{"compound": "3R-WS2", "system": "two-dimensional (2D) nanosheet, 5 layers", "method": "PBE0@PBE", "calculated lowest direct band-gap energy E_dir [eV]": 2.797, "expt.": "bulk WS2 (3R, R3m): smallest direct gap 2.06 eV (77 K, A exciton transition energy, exciton binding not added)"}
{"compound": "FeCoNi intermetallic", "space_group": "Imm2", "method": "LDA", "net spin moment [μB per atom]": 1.5, "expt.": "Fe0.333Co0.333Ni0.333 (alloy, Fm-3m): saturation moment per atom 1.702 μB (5 K, SQUID magnetometry)"}
{"compound": "NbTaS2Se2", "space_group": "C2/m", "method": "PBE+D3(BJ)", "electronic density of states near the Fermi level (within about 0.2 eV) [states/eV per atom]": 0.505}
{"compound": "NbNiSi (niobium nickel silicide)", "space_group": "F-43m", "system": "(110) face, 9.9 Å film", "method": "r2SCAN", "remark": "doubtful: it includes the strain energy of another functional's geometry", "γ_surf [J m⁻²]": 1.9}
{"compound": "Y5Si3", "space_group": "P63/mcm", "method": "PBEsol", "electronic density of states near the Fermi level (within about 0.4 eV) [states/eV per atom]": 0.674}
{"compound": "TaIrSi2 (tantalum iridium silicide)", "space_group": "Pmn21", "system": "(100) face, 4.1 Å film", "method": "LDA", "remark": "doubtful: it includes the strain energy of another functional's geometry", "γ_surf [J m⁻²]": 1.7}
{"compound": "Sr2TiZrO6 (strontium titanium zirconium oxide)", "space_group": "P4/mcc", "method": "MACE-MPA-0 (machine-learned potential)", "ω_max(Γ) of the simulation cell [1/cm]": 826.8}
{"compound": "InAlGa4As6 (indium aluminum gallium arsenide)", "space_group": "P3m1", "method": "HSE06", "remark": "doubtful: it includes the strain energy of another functional's geometry", "ΔH_mix relative to InGa5As6 (P3m1) and InAl5As6 (P3m1) [meV atom⁻¹]": 0.013}
{"compound": "KLiBi2O6", "space_group": "R3", "method": "PBEsol", "unit-cell parameter a [Å]": 5.735, "unit-cell parameter c [Å]": 14.42}
{"compound": "In2S3", "space_group": "R-3c", "method": "PBEsol", "calculated band gap [eV]": 0.5, "expt.": "In2S3 (β, I41/amd): band gap 2.1 eV (indirect)"}
{"compound": "α-Co", "system": "(0001) face, 12.1 Å film", "method": "MACE-MPA-0 (machine-learned potential)", "γ_surf [J m⁻²]": 2.3, "expt.": "Co (β (HCP), P63/mmc): mean surface energy 2.1 J/m²"}
{"compound": "AgCuAl3 intermetallic", "space_group": "P3m1", "system": "(11-20) face, 8.5 Å film", "method": "PBE", "γ_surf [J m⁻²]": 0.8}
{"compound": "ordered Sb2S1.5Te1.5", "system": "two-dimensional (2D) nanosheet", "method": "PBEsol", "unit-cell parameter a [Å]": 4.043, "lattice parameter b [Å]": 6.970, "thickness d from the bottommost to the topmost atom [Å]": 7.191}
{"compound": "Mg2CdZn3O6", "space_group": "R3", "method": "SevenNet-0 (machine-learned potential)", "cell volume per atom [Å3/atom]": 13}
{"compound": "GeSiO4", "space_group": "Cmmm", "system": "(100) surface, 6.1 Å film", "method": "LDA", "E_vac − E_VBM [eV]": 8.6}
{"compound": "HfTi2Si3C6", "space_group": "P31m", "system": "B substituting for C (next to 3 Si and 1 Ti), 16.7% B", "method": "PBE", "remark": "doubtful", "total spin moment m_s of the cell [μB]": 0.180, "largest atomic spin magnetic moment [μB]": 0.036}
{"compound": "alpha-SnSe", "system": "two-dimensional (2D) nanosheet, 3 layers", "method": "HSE06@PBE", "E_vac − E_CBM [eV]": 3.4, "expt.": "SnSe (orthorhombic (GeS-type, Pnma)): electron affinity 4.03 eV ((100) face, photoemission plus optical absorption)"}
{"compound": "AlBAsSb", "space_group": "R3m", "method": "PBE", "remark": "without LO-TO splitting", "highest-frequency Γ mode without LO–TO splitting [1/cm]": 536}
{"compound": "CsBSe3", "space_group": "P21/c", "system": "(001) surface, 11.8 Å film", "method": "PBE", "remark": "doubtful: it includes the strain energy of another functional's geometry", "γ_surf [J m⁻²]": 0.2}
{"compound": "B2 LuMg", "space_group": "Pm-3m", "method": "r2SCAN", "unit-cell parameter a [Å]": 3.718, "expt.": "a = 3.7 Å (diffraction)"}
{"compound": "RbCsBrI", "space_group": "I4/mmm", "method": "HSE06@PBE", "calculated band gap [eV]": 4.6}
{"compound": "CaI2", "space_group": "Pnnm", "method": "SevenNet-0 (machine-learned potential)", "heat of formation [eV per atom]": -1.8, "expt.": "CaI2 (hexagonal, P-3m1): formation enthalpy -533 kJ/mol (298 K)"}
{"compound": "SnMg4Si3N8", "space_group": "C2", "system": "Ge dopant on a Si site (GeSi) (site 2 of 2), 1 in 6", "method": "HSE06@PBE", "calculated widest gap in the density of states around E_F [eV]": 3.933, "calculated highest occupied to lowest unoccupied eigenvalue gap [eV]": 3.933}
{"compound": "FeCo2Si", "space_group": "Fm-3m", "system": "(110) surface, 5.9 Å film", "method": "PBE", "net spin moment [μB per atom]": 1.2}